Calculated properties

We ran DFT (PBEsol) on the (111) surface of PuGe3 (Pm-3m) (9.7 Å film) (remark: not the ground state; doubtful) and found that its density of states within about 0.2 eV of the Fermi energy is 1.909 states/eV per atom.
We ran DFT (PBEsol) on Mg2SrAs2(11-20) surface (P-3m1) (8.8-Å-thick slab) and found that its calculated E_g^dir is 1.199 eV.
When N substituting for O (next to 3 Ni) in Ni3ZnO7 (R-3) (1 in 28) is calculated with DFT (PBEsol), the substitution energy E_sub is 3.31 eV.
When VZr6Sb2 (P-62m) is calculated with OFR2, the density of states within about 0.4 eV of the Fermi energy is 0.864 states/eV per atom.
When InZnCu14 (P4/mmm) is calculated with r2SCAN meta-GGA, the a-axis lattice constant is 5.183 Å and the lattice parameter c is 7.252 Å.
We ran DFT (PBEsol) on Bi substituting for As in Sr2CaNAs (Imma) (1 in 8) and found that its substitution energy E_sub is 0.26 eV.
We ran DFT (PBEsol) on nitrogen substituting for oxygen (N_O) in cubic Rh2CuO4 (1-in-16 replacement) (remark: doubtful: the cell isn't fully relaxed) and found that its substitution energy E_sub is 2.01 eV.
When GaMg2 (P63/mmc) is calculated with DFT (PBEsol), the V/N is 20.2 A^3/atom. Experiment gives GaMg2 (P-62c) a volume of 20.15 Å³/atom (diffraction).